Computed values

| formula | symmetry | case | method | result | experimental value |
|---|---|---|---|---|---|
| C6H8B2Te4 | P-1 | - | HSE06+D3 | theoretical min. direct gap 2.405 eV | - |
| B-Ta2O5 | C2/c | - | DFT-r2SCAN | theoretical min. direct gap 3.793 eV | Ta2O5 (Amm2): band gap = 4.0 eV (powder, diffuse reflectance) |
| Ge2Bi2S2Te3 | R3m | -0.8% biaxial strain in the (0001) plane | DFT-HSE06 | theoretical min. direct gap 1.062 eV | - |
| C26H26Br2N2Te3 | P-1 | - | r2SCAN+D3(BJ) | theoretical min. direct gap 0.932 eV | - |
| S | C2/c | under biaxial strain of +0.75% in the (100) plane | HSE06+D3 | theoretical min. direct gap 3.413 eV; hole conductivity effective mass (directional harmonic mean) 2.141 mₑ; strain energy 0.008 meV/atom; ⟨σ∥⟩ (tension positive) 0.044 GPa | - |
| Pb4 Se1 Sn4 Te7 | R3m | under 6 GPa pressure | rSCAN | theoretical min. direct gap 0.214 eV | - |
| As2 Te1 Zn1 | R3m | - | r2SCAN+D4 | theoretical min. direct gap 0.732 eV | - |
| Bi1 Li6 O8 Ta1 | Fmm2 | uniaxial [010] strain of -2% | DFT-HSE06 | theoretical min. direct gap 3.939 eV; hole conductivity effective mass (directional harmonic mean) 2.107 mₑ; strain energy 1.852 meV/atom; uniaxial stress σ (positive in tension) -3.081 GPa | - |